Computed values

formula & space group & case & experiment & theory & remark & result \\
\hline
Sr$_2$CaTeO$_6$ & C2/m & - & Sr2CaTeO6 (monoclinic double perovskite, P21/c): band gap = 3.75 eV (ceramic, UV-vis diffuse reflectance) & r2SCAN & - & theoretical band gap 4.28 eV \\
InGa$_3$Se$_3$S & P3m1 & - & - & optB88-vdW & - & hole mass (harmonic mean over directions) 0.210 m_e \\
Ge3Si & P3m1 & +6.75% shear strain between [0001] and [11-20] & - & Tersoff (force field) & - & lowest optical phonon at the zone centre (negative if imaginary) 112.4 cm⁻¹ \\
LaGdV$_2$O$_6$ & P4/mmm & at 4 GPa & - & PBE+U & not the ground state & largest spin moment on one atom 6.903 μB \\
TiWO$_5$ & Pmc2$_1$ & - & - & r2SCAN & - & theoretical smallest direct gap 2.638 eV \\
WMoS$_2$Se$_2$ & P3m1 & - & - & PBE+D3(BJ) & - & lowest optical phonon at the zone centre (negative if imaginary) 30.61 cm⁻¹; mean electronic relative permittivity 13.08; long-wavelength refractive index (mean over directions) 3.617 \\
Pb$_2$STe & R$\bar{3}$m & - & - & PBEsol & - & volume 29.3 Å³/atom \\
SnWO$_5$ & Pmn2$_1$ & - & - & PET-OMat-S (machine-learned potential) & doubtful & volume 14.6 Å³/atom \\
Mo5Ag2 & Fmmm & -2.25% biaxial strain in the (001) plane & - & r2SCAN & - & volume 15.6 Å³/atom \\
K$_2$As$_4$S$_7$ & C2/c & - & - & r2SCAN & - & mean electron mass 1.73 m_e \\
YVO$_3$ & Pm$\bar{3}$m & - & - & PBEsol & - & density 5.821 g/cm³; mean distance to the nearest neighbour 2.041 Å; lattice constant a 3.770 Å; mean distance from the V site to its 6 nearest neighbours 1.885 Å \\
MoNiSi & F$\bar{4}$3m & - & - & PBE & - & lowest optical phonon at the zone centre (negative if imaginary) 234.2 cm⁻¹ \\
Be$_2$Cr & P6$_3$/mmc & (10$\bar{1}$0)-plane biaxial strain: -2.4% & - & r2SCAN & doubtful & density of states within about 0.4 eV of the Fermi level 0.317 states/eV per atom \\
InSb3Te6 & - & sheet & - & r2SCAN+D4 & doubtful & ionization energy 4.97 eV \\
Nb3V3As2 & R32 & +0.8% uniaxial strain along [11-20] & - & PBE & - & mean transverse strain -0.238 % \\
Hf5CN4 & R-3m & - & - & PBEsol & - & density of states within about 0.2 eV of the Fermi level 0.295 states/eV per atom \\